Compound; Symmetry; System; experiment; Method; Remark; Result
monoclinic InAu₃Mn; P2₁/m, no. 11; -; -; r²SCAN; -; mean distance from the In site to its 12 nearest neighbours 2.963 Å
monoclinic ZnSb₂O₆; C2/m, no. 12; -; -; HLE16; doubtful; "mean electronic relative permittivity 4.056; long-wavelength refractive index (mean over directions) 2.014"
triclinic C₆H₁₂N₂O₈; P1̄, no. 2; at 4 GPa; C6H12N2O8 (P-1) at ambient pressure: volume 8.99 Å³/atom (120 K, diffraction); r2SCAN+D3(BJ)-ATM; -; volume 7.4 Å³/atom
YTiF6; Fm-3m; -1% biaxial strain in the (110) plane; -; r²SCAN; -; density 2.957 g/cm³
triclinic C₆H₁₀ClNO₂; P1̄, no. 2; -; -; rVV10; -; lowest optical phonon at the zone centre (negative if imaginary) 52.63 cm⁻¹
Zr2CoIn8; P4/mmm; -; -; PET-OMat-S (machine-learned potential); -; "elastic constant C44 31.00 GPa; Poisson's ratio (Hill average) 0.324; longitudinal speed of sound in a polycrystal 3.835 km/s; transverse speed of sound in a polycrystal 1.958 km/s; elastic Debye temperature 233.2 K"
orthorhombic PtZr₃; Cmcm, no. 63; -; -; N12; -; formation energy -0.55 eV/atom
trigonal ZrHf₄SSe₉; P3m1, no. 156; -; -; vdW-DF3-opt1; -; calculated band gap 0.28 eV
monoclinic C₆H₉N₃S₂; P2₁, no. 4; +1.5% biaxial strain in the (001) plane; -; HSE06+D3(BJ); doubtful: the cell isn't fully relaxed; mean electron effective mass 1.79 m_e
cubic SnIn₄Te₄; Pa3̄, no. 205; -; -; r²SCAN; -; hole mass (harmonic mean over directions) 0.274 m_e
tetragonal AlNaSe₂; I4̄2d, no. 122; -; -; r²SCAN; -; calculated smallest direct gap 3.312 eV
tetragonal AgNb₂; I4/mmm, no. 139; -; -; vdW-DF3-opt1; -; "density of states within about 0.2 eV of the Fermi level 0.706 states/eV per atom; mean Fermi velocity 5.295 10⁵ m/s"
hexagonal Al₃Ga₂PdZn₃; P6̄2m, no. 189; -; -; optB88-vdW; -; volume 16.9 Å³/atom
orthorhombic B₃P₂As; Pmm2, no. 25; -; -; GFN1-xTB (tight binding); -; bulk modulus 159 GPa
monoclinic RuMnBr₆; C2/m, no. 12; -; -; rev-vdW-DF2; -; net magnetic moment 0.70 μB/atom
tetragonal CuAlW; I4mm, no. 107; -; -; r²SCAN; doubtful: two programs disagree under PBEsol; "refractive index at 589 nm 3.932; extinction coefficient at 193 nm 2.269"
calcite-type NiCO₃; -; +2% uniaxial strain along [1-100]; unstrained NiCO3 (R-3c): volume 8.98 Å³/atom (diffraction); r²SCAN; not the ground state; volume 9.0 Å³/atom
monoclinic C₇H₄I₂Se; P2₁/m, no. 11; -; -; PBEsol+D3(BJ); doubtful: it includes the strain energy of another functional's geometry; formation energy 0.23 eV/atom
tetragonal ZnSnPb₂Te₄; P4/mmm, no. 123; -; -; r²SCAN; -; volume 31.8 Å³/atom
rhombohedral Au₃Mo; R3̄m, no. 166; -; -; HSE; -; formation energy 0.24 eV/atom
monoclinic PdTa₂S₆; C2/m, no. 12; -1.5% biaxial strain in the (001) plane; unstrained PdTa2S6 (C2/m): volume 19.25 Å³/atom (diffraction); rVV10; -; volume 19.5 Å³/atom
orthorhombic Pd₅V; Cmmm, no. 65; -0.8% biaxial strain in the (100) plane; -; MEAM (force field); -; volume 14.5 Å³/atom
monoclinic BiPbSbTe₄; P2₁/m, no. 11; -; -; r2SCANh; -; calculated smallest direct gap 1.000 eV
rhombohedral Sn₂CuPd₃Sb₆; R3̄, no. 148; -; -; r²SCAN; -; volume 23.1 Å³/atom